First-principles data

| Crystal | Symmetry | Theory | Remark | Calculated bandgap [eV] | observed |
|---|---|---|---|---|---|
| Hg3(AsO4)2 | P21/c | HSE06 | - | 2.64 | - |
| Cs$_{2}$NaBAs$_{2}$ | Immm | DD-RSH-CAM with spin-orbit coupling | - | 1.93 | - |
| Bi$_{2}$HgSe$_{2}$Cl$_{4}$ | C2/m | HSE06 | - | 2.81 | - |
| LaMg$_{2}$I$_{7}$ | Cmcm | HSE06+D3 | - | 2.58 | - |
| NaH2S(SeH) | P21 | DD-RSH-CAM with spin-orbit coupling | - | 4.95 | - |
| KCu$_{2}$GaS$_{3}$ | Ama2 | HSE06 | - | 1.21 | - |
| Y2CSe | R-3m | r2SCAN | - | 0.10 | - |
| spinel Mg$_{2}$GeO$_{4}$ | - | HSE06 | - | 5.22 | Mg2GeO4 (spinel, Fd-3m): optical gap 5.1 eV (film, spectroscopic ellipsometry) |
| Dy$_{3}$GaS$_{6}$ | Cmc2$_{1}$ | HSE06 | 4f levels left out | 3.04 | band gap 2.8 eV (powder, optical absorption edge) |
| ZrBeSi | P6$_{3}$/mmc | r2SCAN | - | 0.00 | - |
| Cs2Ba2SnSe | R-3m | HSE06 | - | 0.72 | - |
| PbHgSiSe$_{4}$ | I$\bar{4}$ | PBE | - | 0.84 | - |
| Na$_{2}$TiTeO$_{6}$ | Fm$\bar{3}$m | r2SCAN+rVV10 | - | 2.47 | - |
| GeBrF5 | C2/c | r2SCAN+rVV10 | - | 1.92 | - |
| Na$_{2}$PtH$_{6}$ | Fm$\bar{3}$m | HSE06 | - | 4.61 | - |
| BaTlBi | P3m1 | r2SCAN+rVV10 | - | 0.70 | - |